Q: What does r2SCAN give for hexagonal ZrC (zirconium carbide) (space group P-6m2, no. 187)?
A: The density is 6.305 g/cm³, the mean distance to the nearest neighbour is 2.391 Å, the lattice constant a is 3.272 Å, the lattice constant c is 2.932 Å and the shortest distance from Zr to another atom is 2.391 Å.
When ZrC (face-centred cubic, Fm-3m) is measured, the density is 6.66 g/cm³ (ceramic).

Q: What does PBE+D3(BJ) give for trigonal TaSnS3Se (space group P3m1, no. 156)?
A: The density is 6.266 g/cm³, the mean distance to the nearest neighbour is 2.558 Å, the lattice constant a is 3.469 Å, the lattice constant c is 12.07 Å and the mean distance from the Sn site to its 6 nearest neighbours is 2.582 Å.

Task: estimate the LDA result for MgMn2S4 (space group Fd-3m) (-3% uniaxial strain along [110]).
Answer: density 3.793 g/cm³, mean distance to the nearest neighbour 2.301 Å, shortest distance from Mg to its first shell of neighbours 2.358 Å, longest distance from Mg to its first shell of neighbours 2.364 Å and mean transverse strain 1.103 %

Q: What does r2SCAN give for cubic Mg3CuO4 (space group Pm-3m, no. 221) (-1% biaxial strain in the (001) plane)?
A: The density is 4.573 g/cm³, the mean distance to the nearest neighbour is 2.075 Å, the shortest distance from Cu to its first shell of neighbours is 2.075 Å, the longest distance from Cu to its first shell of neighbours is 2.113 Å and the strain normal to the (001) plane is 0.783 %.

Task: estimate the PBEsol result for MgCu2-type SrAl2.
Answer: density 3.416 g/cm³, mean distance to the nearest neighbour 3.065 Å, lattice constant a 8.196 Å and mean distance from the Al site to its 6 nearest neighbours 2.898 Å
In the lab, it shows a = 8.325 Å. In the lab, SrAl2 (orthorhombic, Imma) shows a density of 3.12 g/cm³.

Q: What does PBEsol give for trigonal ZrSi2C2Sn (space group P3m1, no. 156)?
A: The density is 5.164 g/cm³, the mean distance to the nearest neighbour is 2.045 Å, the lattice constant a is 3.214 Å, the lattice constant c is 10.43 Å and the mean distance from the Zr site to its 3 nearest neighbours is 2.776 Å.

Q: What does PBE give for hexagonal WTaCo6 (space group P-6m2, no. 187)?
A: The density is 12.70 g/cm³, the mean distance to the nearest neighbour is 2.488 Å, the lattice constant a is 5.130 Å, the lattice constant c is 4.121 Å and the mean distance from the Ta site to its 12 nearest neighbours is 2.573 Å.

Q: What does r2SCAN give for rhombohedral TaRe3S4Te4 (space group R3m, no. 160)?
A: The density is 8.535 g/cm³, the mean distance to the nearest neighbour is 2.498 Å, the lattice constant a is 7.099 Å, the lattice constant c is 18.43 Å and the mean distance from the Ta site to its 3 nearest neighbours is 2.362 Å.

Task: estimate the PBEsol result for tetragonal Cu2InAlTe4 (space group I-4, no. 82).
Answer: density 5.703 g/cm³, mean distance to the nearest neighbour 2.600 Å, lattice constant a 6.101 Å, lattice constant c 12.19 Å and mean distance from the Te site to its 4 nearest neighbours 2.645 Å

Task: estimate the PBEsol result for rutile ZnF2 (space group P42/mnm) (remark: doubtful).
Answer: density 4.908 g/cm³
Measurements on it find a density of 4.84 g/cm³ (tetragonal).

Q: What does PBEsol give for trigonal LuAgZnP2 (space group P3m1, no. 156)?
A: The density is 7.523 g/cm³, the mean distance to the nearest neighbour is 2.525 Å, the lattice constant a is 4.002 Å, the lattice constant c is 6.527 Å and the mean distance from the Lu site to its 12 nearest neighbours is 3.063 Å.

Task: estimate the rev-vdW-DF2 result for WVSe2Te2 (space group P3m1).
Answer: density 7.867 g/cm³, mean distance to the nearest neighbour 2.587 Å, lattice constant a 3.432 Å, lattice constant c 13.41 Å and mean distance from the V site to its 6 nearest neighbours 2.594 Å

Task: estimate the r2SCAN result for fcc indium.
Answer: density 7.239 g/cm³, mean distance to the nearest neighbour 3.340 Å, lattice constant a 4.723 Å and mean distance from the In site to its 12 nearest neighbours 3.340 Å
As measured, In (face-centred tetragonal, I4/mmm) has a density of 7.3 g/cm³ (293 K).

Task: estimate the PBEsol result for tetragonal Ba2SnZrO6 (space group P4/mmm, no. 123).
Answer: density 6.682 g/cm³, mean distance to the nearest neighbour 2.243 Å, lattice constant a 4.175 Å, lattice constant c 8.278 Å and mean distance from the Sn site to its 6 nearest neighbours 2.075 Å

Q: What does PBE+D3(BJ) give for tetragonal AsF5 (arsenic pentafluoride) (space group I4/m, no. 87)?
A: The density is 3.284 g/cm³, the mean distance to the nearest neighbour is 1.753 Å, the lattice constant a is 6.675 Å, the lattice constant c is 3.857 Å and the mean distance from the As site to its 6 nearest neighbours is 1.788 Å.

Q: What does PBEsol give for TiMoCo4 (space group F-43m)?
A: The density is 9.046 g/cm³, the mean distance to the nearest neighbour is 2.436 Å, the lattice constant a is 6.532 Å and the mean distance from the Mo site to its 16 nearest neighbours is 2.739 Å.